compound	symmetry	system	method	remark	result	measured
Li4BaMgSi2	Pmm2, orthorhombic	-	PBEsol+D3	doubtful: the average over energy may be far from the value at the Fermi level itself, and can even change the other way	density of states within about 0.2 eV of the Fermi energy 0.163 states/eV per atom	-
cubic silver(I) oxide	Pn-3m, cubic	(110)-plane biaxial strain: -1.6%	DFT-HSE06	doubtful: the step to a band edge, which was taken from another method's bands, may not hold here	calculated lowest direct bandgap 1.187 eV	unstrained Ag2O (Pn-3m): band gap 1.2 eV
InTe	P63/mmc	-	PBEsol+D3(BJ)	doubtful: the gap is so narrow that the bands may be crossed or inverted	calculated band-gap energy 0.1 eV	InTe (P63/mmc): band gap 2.1 eV (film, 1 layer, scanning tunnelling spectroscopy)
LiInTe2 (lithium indium telluride)	P3m1, trigonal	-	DFT-PBEsol	-	volume 32 A^3/atom	-
In3As2Sb	P3m1, trigonal	+1.5% strain applied along the [11-20] axis	DFT-PBEsol	-	mean lateral strain ε_lat -0.460 %	-
In4Ga4P5As3	Cm	-	DFT-PBE	-	calculated lowest direct bandgap 0.245 eV	-
ordered GaTe0.5Se0.5	P6_3mc, hexagonal	(0001)-plane biaxial strain: +3%	PBE+D3(BJ)	-	minimum optical phonon frequency ω_min at the Γ point (imaginary modes negative) 21.39 cm^-1	-
ordered WS1.25Se0.75	P3m1, trigonal	(0001)-plane biaxial strain: -1.5%	PBE+D3(BJ)	-	unit-cell edge length a 3.149 angstrom; c-axis lattice parameter 24.87 angstrom; density ρ 8.807 g/cm^3; avg. NN distance rNN 2.442 angstrom; smallest first-neighbour distance of selenium 2.513 angstrom; maximum first-shell bond length around selenium 2.520 angstrom	-